Compound, Symmetry, System, Method, Remark, Maximum zone-center phonon frequency (no LO-TO splitting) [1/cm], experiment
rock-salt LiCl, Fm-3m, -, DFT (PBE), without LO-TO splitting, 178, "LiCl (Fm-3m): highest zone-centre phonon 201 cm⁻¹ (film, far-infrared transmission)"
Ti2CuAl, Pmmm, -, PET-OMat-S (machine-learned potential), without LO-TO splitting, 338, -
rocksalt niobium carbide, -, -, DFT (PBE), without LO-TO splitting, 518, "zone-centre TO phonon 17 THz (zone-centre optical mode, TO and LO not distinguished)"
hexabromodisilane (SiBr3), "C2/m, #12", -, r2SCAN+D3(BJ), without LO-TO splitting, 554, -
scheelite-type NaO4I, I41/a, -, DFT (PBE), without LO-TO splitting, 798, "highest zone-centre phonon 847.3 cm⁻¹ (powder, 293 K, Raman)"
Fe4MnPd2Pt, "Pmmm, #47", -, MACE-MPA-0 (machine-learned potential), without LO-TO splitting, 229, -
zincblende indium phosphide, "F-43m, #216", under uniaxial strain of -2.25% in the [110] direction, rVV10, without LO-TO splitting, 292, "unstrained InP (zinc blende (B3), F-43m): highest zone-centre phonon 306.9 cm⁻¹ (confocal micro-Raman)"
HgMg2O4Zn, "P4mm, #99", -, SevenNet-l3i5 (machine-learned potential), without LO-TO splitting, 542, -
Al2CoRu, "Fm-3m, #225", under uniaxial strain of -2.4% in the [111] direction, DFT (PBE), without LO-TO splitting, 369, -
α-GeTe, R3m, +3% biaxial strain in the (0001) plane, DFT (PBEsol), without LO-TO splitting, 102, "unstrained GeTe (rhombohedral, R3m): highest zone-centre phonon 122 cm⁻¹ (A1 mode, Raman)"
half-Heusler NbCoSb, F-43m, -, MACE-MPA-0 (machine-learned potential), without LO-TO splitting, 212, -
MoSi4W, "Cmmm, #65", (100)-plane biaxial strain: +3%, PET-OMAD-S (machine-learned potential), without LO-TO splitting, 384, -
Co2P2TiZr, "P-4m2, #115", -, DFT (PBEsol), without LO-TO splitting, 391, -
AlGaSb2, "R3m, #160", "biaxially strained by +2.4% in the (0001) plane, cell otherwise fixed", DFT (PBEsol), without LO-TO splitting, 304, -
GeSi3, P-6m2, -0.75% biaxial strain in the (11-20) plane, DFT (PBEsol), without LO-TO splitting, 498, "Si0.75Ge0.25 (diamond-type random alloy, Fd-3m): highest zone-centre phonon 502 cm⁻¹ (film, 300 K, Raman scattering)"
Cd3Pd, "Pm-3m, #221", under uniaxial strain of -3% in the [001] direction, vdW-DF2, without LO-TO splitting, 127, -